{"compound": "Zr₂CoNi", "space_group": "Amm2", "method": "r2SCAN", "V/N [A^3/atom]": 16.4}
{"compound": "NiCuSb₂", "space_group": "P3̄m1", "method": "r2SCAN", "V/N [A^3/atom]": 18.3, "observed": "volume 18.26 Å³/atom (diffraction)"}
{"compound": "HgCd₂Te₂S", "space_group": "Cmc2₁", "method": "HSE06 with spin-orbit coupling where it matters, averaged at 300 K, over all directions", "average hole effective mass (HSE06) [m_0]": 0.72}
{"compound": "Ag₂HgGeTe₂S₂", "space_group": "C2", "system": "Cu atom occupying a Hg lattice site (Cu_Hg)", "method": "the study of a defect (r2SCAN+rVV10, against HSE06's band edges)", "defect formation energy for a midgap Fermi level, minimized over the allowed atomic chemical potentials [eV]": 0.47}
{"compound": "CdBe₁₅Se₈S₈", "space_group": "Fmm2", "method": "r2SCANh", "enthalpy of formation [eV/atom]": -1.05}
{"compound": "C2H6O2Se", "space_group": "C2/c", "method": "r2SCAN+rVV10", "enthalpy of formation [eV/atom]": -0.25}
{"compound": "Sm₂Ir₃Ga₉", "space_group": "Cmcm", "method": "r2SCAN", "V/N [A^3/atom]": 16.8}
{"compound": "Co₃PbSn₅(010)", "space_group": "C2/m", "method": "r2SCAN", "surface energy γ [J m-2]": 0.94}
{"compound": "HfTa₅C₆", "space_group": "C2/m", "system": "dilute Au impurity", "method": "r2SCAN", "dissolution energy of gold [eV]": 4.78, "dissolution energy of gold at saturation [eV]": 4.84, "lattice volume change per dissolved gold atom [Å3]": 16.4}
{"compound": "Zr₆N(21̄1̄2)", "space_group": "P3̄1m", "method": "r2SCAN", "WF [eV]": 3.19}
{"compound": "InIr2O6", "space_group": "P21/m", "method": "r2SCAN", "net magnetization [μ_B/atom]": 0.00}
{"compound": "Sc₃SiN", "space_group": "P4/mbm", "method": "r2SCAN", "elongation ratio of the Wulff shape": 1.04, "degree of flatness of the equilibrium particle shape": 1, "area fraction of the dominant facet family in the Wulff shape [%]": 31, "mean specific surface energy of the Wulff polyhedron [J m-2]": 1.43, "formation energy of a 5 nm nanoparticle [eV/atom]": -1.061, "Wadell sphericity of the Wulff polyhedron": 0.94}
{"compound": "Ba₂GeAs₂", "space_group": "P2₁/c", "method": "r2SCAN", "V/N [A^3/atom]": 33.4}
{"compound": "MgHf₂Pt₂", "space_group": "P4/mbm", "method": "r2SCAN", "V/N [A^3/atom]": 19.1}
{"compound": "AgMgGaSe₃", "space_group": "I4̄2d", "method": "r2SCAN+rVV10", "V/N [A^3/atom]": 24.9}
{"compound": "MnPt", "space_group": "P4/mmm", "method": "r2SCAN", "net magnetization [μ_B/atom]": 0.00}